Simulation summary

Task: estimate the DFT-PBEsol result for Li2Ce (Fd-3m).
Answer: electronic density of states near the Fermi level (within about 0.2 eV) 2.567 states/eV per atom, spin polarisation in the vicinity of the Fermi level 65.55 % and largest local magnetic moment (spin contribution) 1.227 μB

Task: estimate the DFT-HSE06 result for a sheet of Ge4SSeTe2.
Answer: theoretical band gap 1.12 eV

Experimentally, Na3Sb (P63/mmc) at ambient pressure has a volume of 29.48 Å³/atom (diffraction).
Task: estimate the PET-OMAD-S (machine-learned potential) result for Na3As-type Na3Sb (at p = 2 GPa).
Answer: V/N 26.5 Å^3/atom

Q: What does DFT-PBE give for Zn2SeTe (P3m1)?
A: The frequency of the lowest Γ-point optical mode (negative values denote imaginary frequencies) is 44.86 cm⁻¹.